According to DFT-HSE06, orthorhombic Sc$_{4}$ZrN$_{5}$(010) in No. 71 (6.7 Å slab) (remark: doubtful) has a work function Φ of 2.0 eV.

At the DFT-HSE06 level, the (11-20) surface of TiPd4Al3 in R-3m (6.5 Å film) shows a work function Φ of 4.6 eV.

At the DFT (LDA) level, a neutral Si vacancy (site 2 of 4) in tetragonal Ge$_{3}$Si$_{4}$ in No. 119 (in the germanium-rich limit, using a cell of 28 atoms) (remark: doubtful: it includes the strain energy of another functional's geometry) shows a formation energy E$_{f}$ of 3.4 eV.

According to MGGAC, hexagonal Cu$_{3}$Al in No. 194 has a DOS near E$_{F}$ (about ±0.2 eV) of 0.297 states/eV per atom.

According to mTASK, orthorhombic InAl$_{4}$As$_{3}$Sb$_{2}$(100) in No. 44 (8.4 Å slab) has an ionization potential of 5.1 eV.

According to DFT-HSE06, Ge substituting for Si in TiNb2Si2 in P4/mbm (1 in 12) has a substitutional energy of 0.6 eV.

According to DFT-PBEsol, YTlGeBr6 in P312 has a volume of 35 Å³/atom.

At the DFT-r2SCAN level, rhombohedral CaCu$_{3}$ in No. 166 shows a length of lattice vector a of 4.126 angstrom, a lattice parameter c of 14.74 angstrom, a crystallographic density D$_{x}$ of 5.291 g/cm^3, a mean distance to the closest neighbouring atom of 2.524 angstrom and a minimum distance between any two atoms of 2.415 angstrom.

According to HSEsol, orthorhombic CaYCu$_{2}$Ga$_{4}$(010) in No. 38 (10.6 Å slab) has a theoretical band-gap energy of 0.0 eV.

According to DFT-r2SCAN, a B dopant on a C site (next to 3 Hf and 3 Ti) in trigonal HfTi$_{3}$C$_{2}$Se$_{2}$ in No. 156 (substituted fraction x = 1/8) has a substitutional energy of 0.7 eV.

At the GW (G₀W₀@HSE06) level, a Te dopant on a S site in tetragonal CdZnSSe in No. 115 (substituted fraction x = 1/8) shows a theoretical largest energy gap near the Fermi level of 2.149 eV and a theoretical occupied-unoccupied gap of 2.149 eV. Measurements on Cd0.5Zn0.5S0.5Se0.5 (wurtzite, P63mc) find a band gap of 2.45 eV (film, 300 K, optical transmission).

At the DFT-PBEsol level, monoclinic Cu$_{2}$CdSiS$_{3}$Se in No. 8 shows an incompressibility of 81 GPa.

According to vdW-DF2, tetragonal SrCa$_{2}$NSb in No. 123 has a C$_{44}$ of 37.59 GPa, a Poisson's ratio from the Hill-averaged bulk and shear moduli of 0.180, a v$_{L}$ (polycrystal) of 5.225 km s⁻¹, a polycrystalline shear wave velocity of 3.264 km s⁻¹ and an elastic-constant Debye temperature T$_{D}$ of 361.5 K.

At the DFT-HSE06 level, orthorhombic Zr$_{3}$CoGe$_{2}$(001) in No. 62 (10.4 Å slab) shows a DOS near E$_{F}$ (about ±0.2 eV) of 0.547 states/eV per atom.

According to PET-OMat-S (machine-learned potential), trigonal TiNi$_{2}$Si$_{6}$ in No. 164 has a lowest optical-branch frequency at the BZ center (negative for an imaginary mode) of 106.0 cm⁻¹.

At the DFT-r2SCAN level, Cs5AuBr4 in I4/mmm shows a volume of 49 Å³/atom.

At the vdW-DF2 level, a neutral Zn interstitial in ScZnIn in P63mc (36-atom cell, from the pure elements) (remark: doubtful: it includes the strain energy of another functional's geometry) shows a formation energy E$_{f}$ of 1.8 eV.

At the r2SCAN+D3(BJ)-ATM level, tetragonal CsKPdH$_{4}$(100) in No. 119 (15.2 Å slab) shows an ionization potential of 4.5 eV.

According to DFT-PBEsol, the (110) surface of NbNiSn in F-43m (6.3 Å film) has a DOS near E$_{F}$ (about ±0.2 eV) of 0.614 states/eV per atom.

According to HISS, orthorhombic Ca$_{2}$Cu$_{3}$O$_{5}$(100) in No. 65 (5.8 Å slab) has a work function Φ of 4.6 eV.

According to r2SCAN-L, a neutral Rh vacancy (next to 8 Rh and 4 Zn) in tetragonal IrRh$_{6}$Zn in No. 123 (supercell of 32 atoms) has a DOS near E$_{F}$ (about ±0.4 eV) of 1.131 states/eV per atom.

According to DFT-PBEsol, orthorhombic Ca$_{2}$Pt$_{2}$SiGe$_{5}$ in No. 38 has a volume of 19 Å³/atom.

At the MS-B86bl level, a neutral P-on-Sb antisite defect (site 2 of 5) in trigonal In$_{3}$Al$_{3}$PSb$_{5}$ in No. 156 (36-atom host supercell, chemical potentials taken from the elemental phases) shows a formation energy E$_{f}$ of -0.3 eV.

According to DFT-HSE06, a (010)-oriented film of HfCo$_{6}$Zn$_{5}$ (slab thickness ca. 12 Å, Miller indices {110} in the underlying cubic lattice, Li substitution at the outermost Zn positions) (remark: doubtful) has a work function Φ of 3.0 eV.